Simulation summary

| compound | symmetry | system | method | calculated band gap [eV] | lab value |
|---|---|---|---|---|---|
| ZnTe | F-43m | - | HSEsol | 2.11 | band gap 2.26 eV |
| Hg2SSe | P3m1, No. 156 | - | HSE03 | 0.00 | - |
| 3C-SiC | F-43m | +2.4% uniaxial strain along [110], other dimensions held | HSE06@PBE | 2.12 | unstrained SiC (3C, F-43m): band gap 2.2 eV (bulk) |
| wurtzite zinc(II) oxide | - | pressure: 8 GPa | HSE06@PBE | 2.70 | ZnO (P63mc) at ambient pressure: band gap 3.2 eV (bulk) |